Calculations on monoclinic HfSn3O8 [P2/m] (+1.2% biaxial strain in the (001) plane) with DFT (PBEsol) yield a volume of 12 Å³/atom. Calculations on Mo2Rh [Fm-3m] (at 3 GPa) with PET-OMat-S (machine-learned potential) yield a volume of 18 Å³/atom. With DFT (PBE), we obtain for NdYV8B2 [P6/mmm] a volume of 15 Å³/atom. Calculations on monoclinic Ag2CuSn [Pm] (+2.4% biaxial strain in the (001) plane) with DFT (r2SCAN) yield a volume of 18 Å³/atom. Calculations on CaHfAg2Sn4 [P4/mmm] (-1% uniaxial strain along [110]) with PET-OMat-S (machine-learned potential) yield a volume of 23 Å³/atom. With GFN1-xTB (tight binding), we obtain for Si2GeSn [R3m] (-2.4% biaxial strain in the (0001) plane) a volume of 24 Å³/atom. Calculations on rock-salt silver(I) chloride with PET-OMat-S (machine-learned potential) yield a volume of 22 Å³/atom. In the lab, it shows a volume of 21.33 Å³/atom (diffraction). With PET-OMAD-S (machine-learned potential), we obtain for monoclinic Ti2MoPtSi4 [Pm] (+3% biaxial strain in the (001) plane) a volume of 15 Å³/atom. With PET-OMat-S (machine-learned potential), we obtain for hexagonal perovskite rubidium nickel chloride (-2% biaxial strain in the (0001) plane) a volume of 25 Å³/atom. In experiments on unstrained RbNiCl3 (P63/mmc), the volume is 24.74 Å³/atom (diffraction). With DFT (PBEsol), we obtain for orthorhombic Mg2Cu3O5 [Imm2] a volume of 11 Å³/atom. With DFT (r2SCAN), we obtain for rhombohedral TiTaN2 [R-3m] a volume of 10 Å³/atom. Calculations on monoclinic Mo2SSe2Te [Pm] (-1% uniaxial strain along [010]) with rev-vdW-DF2 yield a volume of 21 Å³/atom. With DFT (PBEsol), we obtain for Pb5SiC2 [P3m1] (+0.75% biaxial strain in the (0001) plane) a volume of 23 Å³/atom. Calculations on YSc2InN4 [I4/mmm] with r2SCAN+rVV10 yield a volume of 13 Å³/atom. Calculations on Ta4InTe4Se4 [F-43m] with DFT (PBE) yield a volume of 27 Å³/atom. With PET-MAD-S 1.6 (machine-learned potential), we obtain for orthorhombic TiNb [Cmmm] (remark: doubtful: it relaxed to a cell whose proportions differ from the given one's by over 8%) a volume of 18 Å³/atom. Calculations on monoclinic CuSn4AuBi4 [C2] (+1.6% biaxial strain in the (001) plane) with DFT (PBE) yield a volume of 28 Å³/atom. With PET-OMat-S (machine-learned potential), we obtain for hexagonal Mg2WB6 [P6/mmm] (+1% biaxial strain in the (0001) plane) a volume of 9 Å³/atom. With PET-OMat-S (machine-learned potential), we obtain for monoclinic RhNi2Cu2Al5 [Cm] a volume of 14 Å³/atom. With AM05, we obtain for orthorhombic In2GaSb3 [Imm2] (+1.2% uniaxial strain along [100]) a volume of 33 Å³/atom. With DFT (PBEsol), we obtain for WMoO6 [P4cc] (-0.75% uniaxial strain along [001]) a volume of 13 Å³/atom. With MACE-MPA-0+D3(BJ) (machine-learned potential), we obtain for monoclinic Bi4Se3Te3 [Pm] a volume of 31 Å³/atom. Calculations on D0a NbNi3 (+2.4% biaxial strain in the (010) plane) with DFT (r2SCAN) yield a volume of 12 Å³/atom. Measurements on unstrained NbNi3 (Pmmn) find a volume of 12.32 Å³/atom (diffraction). With PBE+U, we obtain for orthorhombic MnNiSnO4 [Imma] a volume of 12 Å³/atom. With DFT (PBE), we obtain for orthorhombic PtNiAgCu5 [Pmm2] a volume of 13 Å³/atom. Calculations on trigonal ZrSi7C8 [P3m1] with GFN1-xTB (tight binding) yield a volume of 12 Å³/atom. With DFT (r2SCAN), we obtain for hexagonal tantalum phosphide (TaP) [P-6m2] a volume of 16 Å³/atom. With PBE+D3(BJ), we obtain for monoclinic Hf4SSe7 [Cm] (-1.2% biaxial strain in the (100) plane) a volume of 23 Å³/atom. Calculations on orthorhombic Hf4CN3 [Cmmm] (+1.5% uniaxial strain along [010]) with DFT (PBEsol) yield a volume of 12 Å³/atom. Calculations on monoclinic Sc7AlN8 [C2/m] with DFT (PBEsol) yield a volume of 11 Å³/atom. With GFN1-xTB (tight binding), we obtain for CuPt-ordered Ga2PAs (+0.75% biaxial strain in the (11-20) plane) a volume of 23 Å³/atom. With GFN1-xTB (tight binding), we obtain for tetragonal In2PAs [P-4m2] (+2.25% uniaxial strain along [001]) a volume of 27 Å³/atom.